First-principles data

Crystal & Symmetry & Case & Theory & Remark & Result & experiment \\
\hline
TiSn₂PtS₈ & Cm & - & HSE06 & - & calculated smallest valence-to-conduction band gap at the same k-point 1.102 eV & - \\
GaAlSe2 & P-6m2 & -3% biaxial strain in the (0001) plane & DD-r²SCANH & - & calculated smallest valence-to-conduction band gap at the same k-point 3.542 eV; median of the optical transition energies 6.498 eV & - \\
SnGe₂C₃Si₂ & P1 & +2.4% biaxial strain in the (001) plane, other dimensions held & r²SCAN & - & calculated smallest valence-to-conduction band gap at the same k-point 0.196 eV & - \\
CsTl₂NbS₄ & I4̄2m & - & HSE06 & - & calculated smallest valence-to-conduction band gap at the same k-point 3.438 eV & - \\
InPF₆ & R3̄ & - & HSE06 & - & calculated smallest valence-to-conduction band gap at the same k-point 6.062 eV; directionally averaged hole effective mass (harmonic mean) 3.709 mₑ & - \\
Na₃ClI₂ & Imm2 & - & LDA & - & calculated smallest valence-to-conduction band gap at the same k-point 3.325 eV & - \\
CClF₃ & Cmc2₁ & - & RS-DDH & - & calculated smallest valence-to-conduction band gap at the same k-point 11.92 eV & - \\
CS14 & R-3m & - & HSE06+D3(BJ) & - & calculated smallest valence-to-conduction band gap at the same k-point 3.514 eV & - \\
Ga₅AlP₂Sb₄ & C2 & - & mBJ & - & calculated smallest valence-to-conduction band gap at the same k-point 1.320 eV & - \\
YAuOS & Cmme & -1% biaxial strain in the (001) plane & GW (G₀W₀@r²SCAN) & - & calculated smallest valence-to-conduction band gap at the same k-point 0.829 eV & - \\
Bi₆WO₁₂ & R3̄ & - & LDA & - & calculated smallest valence-to-conduction band gap at the same k-point 2.520 eV & - \\
C4H12P10S8 & P-1 & at 2 GPa & r²SCAN+rVV10 & - & calculated smallest valence-to-conduction band gap at the same k-point 0.813 eV & - \\
Cu2TlAlSe4 & I-42m & - & HSE06 & - & calculated smallest valence-to-conduction band gap at the same k-point 0.401 eV & - \\
Zn₂MoO₄ & C2/c & - & PBEsol & - & calculated smallest valence-to-conduction band gap at the same k-point 0.619 eV & - \\
BaZrO₃ & I4/mcm & +4.5% shear strain between [100] and [001] & GW (G₀W₀@r²SCAN) & - & calculated smallest valence-to-conduction band gap at the same k-point 4.825 eV; median of the optical transition energies 10.02 eV & unstrained BaZrO3 (cubic perovskite, Pm-3m): smallest direct gap = 4.89 eV (UV-visible transmittance) \\
C₁₆H₁₁N₃ & P1̄ & at 1 GPa & r²SCAN+D3(BJ) & - & calculated smallest valence-to-conduction band gap at the same k-point 1.848 eV & - \\
ordered Mg₀.₂₅Cd₀.₇₅Se₀.₇₅Te₀.₂₅ & Amm2 & on the lattice of MgZn3Se3Te & r²SCAN & doubtful: a control may not isolate what it is meant to, or may not be quite as described & calculated smallest valence-to-conduction band gap at the same k-point 1.331 eV & - \\
ZnTa₂O₆ & P4₂/mnm & - & B3PW91 & - & calculated smallest valence-to-conduction band gap at the same k-point 4.719 eV; median of the optical transition energies 9.056 eV & ZnTa2O6 (Pbcn): band gap = 4.36 eV \\
Nb₂O₅ & C2/m & +1.12% shear strain between [100] and [010] & DD-r²SCANH & - & calculated smallest valence-to-conduction band gap at the same k-point 5.255 eV & unstrained Nb2O5 (orthorhombic, Pbam): band gap = 3.5 eV \\
ordered Cs₂CaCl₂I₀.₅Br₁.₅ & Amm2 & - & MGGAC & - & calculated smallest valence-to-conduction band gap at the same k-point 5.927 eV & - \\
LiO₂I & P4₂/ncm & - & RS-DDH & - & calculated smallest valence-to-conduction band gap at the same k-point 2.289 eV & - \\
BaCaNH & P63mc & +2.4% uniaxial strain along [0001], other dimensions held & PBEsol & - & calculated smallest valence-to-conduction band gap at the same k-point 1.847 eV & - \\
wurtzstannite Cu₂HgGeS₄ & - & - & HSE06 & - & calculated smallest valence-to-conduction band gap at the same k-point 1.296 eV & band gap = 1.6 eV (high-temperature orthorhombic) \\
LuSiO & R3̄m & - & WC & - & calculated smallest valence-to-conduction band gap at the same k-point 0.994 eV & - \\